crystal	space group	functional	remark	formation energy per atom [eV per atom]	observed
calcium titanate	Amm2, No. 38	AM05	-	-3.31	CaTiO3 (monoclinic): formation enthalpy -1662 kJ/mol
NiCu	Cmmm	GGA-PBEsol	-	0.07	-
ordered MgS0.5Se0.5	R3m, No. 160	GGA-PBE	-	-1.33	-
Ni3S4	Fd-3m	SCAN	doubtful: it includes the strain energy of another functional's geometry	-0.50	formation enthalpy -0.4458 eV/atom (298.15 K, assessed value in thermochemical tables)